Computed values

HSEsol run on MgZn7O8 in Amm2, neutral Mg-on-Zn antisite (site 3 of 4), 32-atom cell finished: calculated widest gap near the Fermi level = 2.706 eV, calculated gap between filled and empty levels = 2.706 eV
PW91 run on ε-FeSi-type NiSi (001) surface, 6.8 Å thick layer finished: density of states within about 0.2 eV of the Fermi level = 0.390 states/eV per atom
DFT-r2SCAN run on ReWO₆ in Pmma, O-site As (site 1 of 5), 8.33% As-doped finished: density of states within about 0.4 eV of the Fermi level = 0.180 states/eV per atom
PBE+D3 run on antifluorite Rb₂Se (110) surface in Fm3̄m, 23.0 Å thick layer finished: electron affinity = 1.81 eV
DFT-PBE run on PtTe₂, isolated sheet finished: electron affinity = 4.03 eV
DFT-r2SCAN run on cubic Laves phase SrPd2 in Fd-3m finished: volume = 20.3 Å³/atom [experiment: volume = 19.97 Å³/atom (diffraction)]
DFT-PBE run on LiAu₃ (111) surface in Pm3̄m, 4.6 Å thick layer (remark: doubtful: it includes the strain energy of another functional's geometry) finished: surface energy = 0.76 J/m2
RPBE run on Ni₃CoSi₄, thin (100)-oriented layer, slab thickness of about 8 Å, indexed in the ordered cell, Si atoms nearest the surface replaced with Ge finished: density of states within about 0.2 eV of the Fermi level = 0.438 states/eV per atom